Computed values

Crystal, Symmetry, System, Method, Mean atomic volume [Å3/atom], measured
antifluorite dilithium sulfide, -, -, PBE, 15, volume 15.62 Å³/atom (diffraction)
WMoGeSi3, Cm, +3% uniaxial strain along [100], PBEsol, 14, -
ordered W₀.₂₅Mo₀.₇₅S₂, No. 8, +1.5% [001] uniaxial strain, PBE+D3(BJ), 17, -
WVS₄, No. 187, +0.5% [1-100] uniaxial strain, PBE+D3(BJ), 17, -